Simulation summary

| crystal | symmetry | case | theory | remark | result | experiment |
|---|---|---|---|---|---|---|
| LaYAl2O6 | No. 155 | neutral yttrium vacancy (V_Y), 40-atom cell | PBE | - | net spin moment of the cell 2.998 μB; largest spin moment on one atom 0.267 μB | - |
| mitrofanovite Pt3Te4 | No. 166 | (10-11) slab, 6.9 Å film | PBE | - | surface energy 0.58 J/m2 | - |
| zinc indium selenide (ZnIn2Se4) | No. 82 | under -1% of biaxial strain in the (001) plane | HSE06 | - | calculated widest gap near the Fermi level 1.822 eV; calculated gap between filled and empty levels 1.822 eV | unstrained ZnIn2Se4 (I-4): band gap = 1.82 eV |
| wurtzite cuprous chloride | - | (11-20) slab, 5.7 Å film | PBE | - | electron affinity 3.39 eV | - |
| LiSc2Ga2 | No. 127 | - | PET-MAD-S 1.6 (machine-learned potential) | - | energy of formation -0.52 eV/atom | - |
| carbon (C) | No. 166 | sheet, 2 layers | rev-vdW-DF2 | - | mean distance to the nearest neighbour 1.423 Å; height between the outermost atoms 3.490 Å; mean spacing of the layers 3.490 Å | - |
| Hf3CN2 | C2/m | neutral Hf vacancy (site 1 of 2), 30-atom cell | r2SCAN | - | mean outward shift of the defect site's first shell of neighbours 0.112 Å; largest shift of a host atom 0.129 Å | - |
| nickel monoaluminide (NiAl) | No. 166 | (10-10) slab, 3.9 Å film | r2SCAN | - | density of states within about 0.2 eV of the Fermi level 0.652 states/eV per atom | - |
| CdSb | Pbca | (001) surface, 17.1 Å film | WC | - | electron affinity 3.97 eV | - |
| CoIrSi4 | No. 123 | (101) slab, 9.6 Å film | PBE | - | density of states within about 0.2 eV of the Fermi level 0.509 states/eV per atom | - |
| GeBi2Te4 | No. 166 | - | rev-vdW-DF2 | - | volume 32.4 Å³/atom | volume = 29.61 Å³/atom (diffraction) |
| face-centered cubic aluminum | - | substitutional zinc dopant (Zn_Al), 1 in 27 | revTPSS | doubtful: it includes the strain energy of another functional's geometry | substitution energy -0.01 eV | - |
| TiIrSi2 | Pmc21 | (010) surface, 14.0 Å film | r2SCAN | - | work function 4.75 eV | - |
| manganese arsenide (MnAs) | No. 62 | (001) slab, 6.0 Å film | AM05 | - | density of states within about 0.2 eV of the Fermi level 0.803 states/eV per atom; spin polarisation near the Fermi level -28.44 %; largest spin moment on one atom 2.831 μB | - |
| SnGe3Si2N8 | Pm | - | PET-MAD-S 1.6 (machine-learned potential) | - | shear modulus (Hill average) 80.88 GPa; Young's modulus (Hill average) 211.4 GPa; Poisson's ratio (Hill average) 0.307; Vickers hardness (empirical estimate) 12.21 GPa; longitudinal speed of sound in a polycrystal 7.715 km/s; transverse speed of sound in a polycrystal 4.070 km/s | - |
| ordered Ge0.1875Si0.8125 | No. 160 | arsenic replacing germanium (As_Ge) (site 3 of 3), 1 in 6 | PBE | - | calculated gap between filled and empty levels 0.000 eV | - |